VTi₅C₆ (C2/m), +0.75% biaxial strain in the (100) plane | PBEsol | volume: 9.8 Å^3/atom
CsRb₂Ag₃As₂ (R-3m) | BLYP | hole effective mass (harmonic mean over directions): 0.810 mₑ
MoNb₂Si₃Ge₃ (C2) | SOGGA11 | volume: 15.4 Å^3/atom
C₂H₈ClNOPb (P-1) | rVV10 (remark: without LO-TO splitting) | highest Γ-point phonon frequency: 3089 1/cm
InBi (P-6m2) | r2SCAN | volume: 29.8 Å^3/atom; vs observed: InBi (P4/nmm): volume 29.88 Å³/atom (diffraction)
HfGeN₂O (Cc), -1% biaxial strain in the (001) plane | PET-MAD-S 1.6+D3(BJ) (machine-learned potential) | volume: 16.5 Å^3/atom
Pt₄AuZn₃ (I4/mmm) | SevenNet-l3i5 (machine-learned potential) | formation enthalpy: -0.45 eV/atom
B2 HfRu (Pm-3m) | r2SCAN (remark: without LO-TO splitting) | highest Γ-point phonon frequency: 171 1/cm
Ga₅Al₃PSb₇ (Pmm2) | r2SCAN | mass density: 4.883 g/cm3 | mean distance to the closest neighbouring atom: 2.589 Å | unit cell dimension a: 4.288 Å | lattice constant b: 8.593 Å | unit-cell parameter c: 12.12 Å | mean distance between the phosphorus site and the 4 closest atoms: 2.461 Å
Sc₅RhPd₄ (P4/mmm), +2% biaxial strain in the (100) plane | r²SCAN-L | density of electronic states g(E) within roughly 0.2 eV on either side of the Fermi level: 0.651 states/eV per atom
SnSSe (P2) | rev-vdW-DF2 (remark: doubtful: it relaxed to a cell whose proportions differ from the given one's by over 8%) | formation enthalpy: -0.32 eV/atom
W₅MoN₆ (P3m1), -1% biaxial strain in the (0001) plane | PBEsol | theoretical VBM–CBM gap: 0.00 eV
Pb₃SeTe₂ (Cmmm) | TASK | density of electronic states g(E) within roughly 0.2 eV on either side of the Fermi level: 0.270 states/eV per atom
TiRuNi₃Al₃ (Amm2) | OFR2 | density of electronic states g(E) within roughly 0.2 eV on either side of the Fermi level: 0.622 states/eV per atom
Ti₃MoCu₂ (P-3m1) | EAM (force field) | lowest ω_opt(Γ) (< 0 if imaginary): 88.88 1/cm
TiTaFePt (F-43m), on the lattice of TiTaFeCo | r2SCAN | elastic constant C12: 288.0 GPa | elastic constant C44: 82.32 GPa | maximum local spin moment: 1.937 Bohr magnetons | isotropic Poisson ratio (VRH): 0.414 | vL (polycrystal): 5.165 km/s | polycrystalline transverse sound velocity: 1.977 km/s
Pb₂SnS₃ (Pmmn) | PBEsol | ΘD (elastic): 231.0 K
Cu3AsS4 (P-43m), +3% uniaxial strain along [001], other dimensions held | r²SCAN+D4 | density of electronic states g(E) within roughly 0.2 eV on either side of the Fermi level: 0.315 states/eV per atom
CrCdO₆I (P-31c) | r2SCAN | maximum local spin moment: 2.804 Bohr magnetons | ΔE relative to the P312 configuration: -1.794 meV per atom
Mg₂V₂O₇ (C2/m) | HSE06 (remark: doubtful) | electron effective mass: 2.05 mₑ
Ca₂Bi₂S₇ (Imma) | PBEsol | theoretical VBM–CBM gap: 0.00 eV
L12 PtCu₃ | HSE06 | density of electronic states g(E) within roughly 0.2 eV on either side of the Fermi level: 0.257 states/eV per atom
AgSbS₁₆F₆ (C2/c), at 1 GPa | r²SCAN+D3(BJ)-ATM (remark: doubtful) | hole effective mass (harmonic mean over directions): 2.866 mₑ
PtPd₃Ge₂Si₂ (P4mm) | PET-OMat-S (machine-learned potential) (remark: without LO-TO splitting) | highest Γ-point phonon frequency: 372 1/cm
ordered Mo₀.₅W₀.₅O₃ (P4mm), -0.8% uniaxial strain along [110] | HSE06@PBE | theoretical VBM–CBM gap: 1.62 eV
UAg2Si2 (P4/nmm) | PET-OMat-S (machine-learned potential) (remark: without LO-TO splitting) | highest Γ-point phonon frequency: 357 1/cm
NbMnIn (P6₃/mmc) | r2SCAN | volume: 17.8 Å^3/atom
Sc₃CuO (Cmcm), at 4.5 GPa | r2SCAN | volume: 15.5 Å^3/atom
TiScBr₆ (R-3) | GAM | formation enthalpy: -1.27 eV/atom
Pt₂CoAl₄ (P4/mmm) | HSE06 (remark: without LO-TO splitting) | highest Γ-point phonon frequency: 363 1/cm
V₃Fe₂Pt (P3m1) | r2SCAN (remark: doubtful) | theoretical VBM–CBM gap: 0.00 eV
ZrAgSb (Pnma) | PBEsol | volume: 20.6 Å^3/atom